Simulation summary

- Ga₂AlSb₃ (P3m1), P3m1 order with 33% unlike pairs: PBE+D4 (remark: doubtful: the cell isn't fully relaxed) average volume per atom 29 Å³ per atom
- SrAl₂TiO₆ (R32), at 1.5 GPa: MACE-MPA-0 (machine-learned potential) average volume per atom 10 Å³ per atom
- K₂Zn₆O₇ (P4₂/mnm), -0.75% biaxial strain in the (100) plane: PBEsol average volume per atom 13 Å³ per atom [measured: unstrained K2Zn6O7 (P42nm): volume 13.20 Å³/atom (diffraction)]
- rhombohedral GaLaO3 (R-3c): PBE average volume per atom 12 Å³ per atom [measured: volume 11.91 Å³/atom (diffraction)]